When Nb11V (Cmmm, No. 65) is calculated with HSE12s (remark: doubtful: it relaxed to a cell whose proportions differ from the given one's by over 8%), the cell volume per atom is 17.5 Å3/atom.
When Ag2Br6Ir (Fm-3m, No. 225) is calculated with GGA-PBEsol, the E_form is -0.15 eV/atom.
When BSbSe (R-3m, No. 166) is calculated with mBEEF, the near-Fermi-level density of states (DOS, window half-width ≈ 0.2 eV) is 0.126 states/eV per atom.
When CSi5 (P2/c) is calculated with PET-OMat-S (machine-learned potential), the cell volume per atom is 16.5 Å3/atom.
We ran MACE-MPA-0+D3(BJ) (machine-learned potential) on CdAl2SnO6 (P-3m1) (+1% biaxial strain in the (0001) plane) and found that its strain energy E_s is 0.872 meV atom⁻¹ and its average of the two in-plane principal stresses (tension taken as positive) is 1.077 GPa.
When C12H12CrO6 (R3, No. 146) (under 1.5 GPa) is calculated with rVV10 (remark: without LO-TO splitting), the highest optical phonon frequency at Γ is 3159 1/cm.
When La3N3Ni2P2 (I4/mmm, No. 139) is calculated with GGA-PBEsol, the cell volume per atom is 15.1 Å3/atom.
Experimentally, Co3Mo (P63/mmc) has a formation enthalpy of -21.2 kJ/mol (298 K, solid-electrolyte emf data). We ran PET-OMat-S (machine-learned potential) on D019 Co3Mo (P63/mmc) and found that its E_form is -0.07 eV/atom.